Calculated properties

* monoclinic Fe$_{5}$CoNi$_{4}$ in P2/m, (110) surface, 6.4 Å slab: MEAM (force field) surface energy 2.2 J/m2
* monoclinic CoC$_{2}$N$_{2}$S$_{2}$ in C2/m, two-dimensional structure, layer number N = 1: r²SCAN+rVV10 magnetic moment 0.1 μB/atom
* monoclinic Ru$_{5}$Rh in C2/m, (100) surface, 19.6 Å slab: PBEsol work function 5.3 eV
* corundum V$_{2}$O$_{3}$ in R$\bar{3}$c, (0001) surface, 4.7 Å slab: RPBE work function 3.0 eV [measured: V2O3 (R-3c): work function = 4.9 eV (average for clean surface)]
* hexagonal LuGaO$_{3}$ in P6$_{3}$cm: r2SCAN calculated widest gap near the Fermi level 3.352 eV, calculated gap between filled and empty levels 3.352 eV
* ordered HfS$_{0.5}$Se$_{0.5}$Te in #156, neutral H interstitial, supercell size: 24 atoms: LDA density of states within about 0.4 eV of the Fermi level 0.231 states/eV per atom
* trigonal ordered W$_{0.5}$Mo$_{0.5}$N in P3m1, (11$\bar{2}$0) surface, 5.8 Å slab: MACE-MPA-0 (machine-learned potential) surface energy 1.4 J/m2
* SnSb$_{2}$Te$_{4}$, neutral V$_\text{Te}$ (6-fold site) in a sheet, periodic cell with 28 atoms: HSE06 (remark: doubtful) electron affinity 4.3 eV
* orthorhombic Fe$_{3}$PtNi$_{2}$ in Cmmm: EAM (force field) shear modulus (Hill average) 45.31 GPa, Young's modulus (Hill average) 124.2 GPa, Poisson's ratio (Hill average) 0.370, longitudinal speed of sound in a polycrystal 4.372 km/s, transverse speed of sound in a polycrystal 1.984 km/s, elastic Debye temperature 294.7 K
* TaNbAsP in Imm2, (010) surface, 5.1 Å film: PBEsol work function 4.2 eV
* wurtzite AlAs in P6$_{3}$mc, (10$\bar{1}$0) surface, 7.0 Å slab: HSE03 calculated smallest direct gap 2.241 eV [measured: bulk AlAs (zincblende, F-43m): smallest direct gap = 2.95 eV (300 K)]
* trigonal CoAgAl in P3m1: r2SCAN density of states within about 0.2 eV of the Fermi level 0.352 states/eV per atom, mean Fermi velocity 5.652 10⁵ m/s, spin polarisation near the Fermi level 0.52 %, largest spin moment on one atom 1.598 μB
* trigonal Na$_{2}$NiO$_{2}$ in P$\bar{3}$m1, neutral V$_\text{Ni}$, periodic cell with 35 atoms: PBEsol mean outward shift of the defect site's first shell of neighbours 0.241 Å, largest shift of a host atom 0.377 Å
* trigonal WSSe in P$\bar{3}$m1, two-dimensional structure, 4-layer slab: HSE06 calculated band gap 1.4 eV [measured: WSSe (P3m1): optical gap = 1.9 eV (film, 1 layer, 0 K, photoluminescence)]
* tetragonal ZrNb$_{2}$CN$_{2}$ in I4/mmm: MACE-MPA-0 (machine-learned potential) (remark: without LO-TO splitting) highest zone-center phonon 543 cm-1
* rhombohedral ordered Ta$_{0.5}$Nb$_{0.5}$C in R$\bar{3}$m, (11$\bar{2}$0) surface, 9.4 Å slab: LDA surface energy 3.7 J/m2
* monoclinic ordered In$_{0.8}$Al$_{0.2}$As in Cm: PBE formation energy -0.3 eV/atom
* cubic ordered Sc$_{0.5}$Ga$_{0.5}$N in Fd$\bar{3}$m, (001) surface, 10.9 Å slab: PBEsol ionization potential 4.3 eV
* monoclinic ordered In$_{0.75}$Ga$_{0.25}$Se in P2$_{1}$/m, two-dimensional structure, layer number N = 1: PBE+D3(BJ) mean distance to the nearest neighbour 2.589 Å, height between the outermost atoms 5.376 Å, lattice constant a 3.956 Å, lattice constant b 6.868 Å
* tetragonal FePt$_{4}$Ni$_{3}$ in P$\bar{4}$m2: PBE volume 14 Å³/atom
* tetragonal ordered CdSe$_{0.5}$S$_{0.5}$ in P$\bar{4}$m2: r2SCAN volume 27 Å³/atom
* rhombohedral Mg$_{2}$SiGeO$_{6}$ in R3: SevenNet-0 (machine-learned potential) shear modulus (Hill average) 93.72 GPa, Young's modulus (Hill average) 238.8 GPa, highest zone-centre vibration of the computed cell 725.5 cm⁻¹, energy of mixing from MgSiO3 and MgGeO3 in the R-3 structure 9.122 meV/atom, Poisson's ratio (Hill average) 0.274, longitudinal speed of sound in a polycrystal 8.417 km/s
* cubic ordered Ga$_{0.5}$Al$_{0.5}$Ni in Fm$\bar{3}$m: PBE density of states within about 0.4 eV of the Fermi level 0.466 states/eV per atom
* NiIn2 in I4/mcm, (101) surface, 4.2 Å film: PBE work function 4.1 eV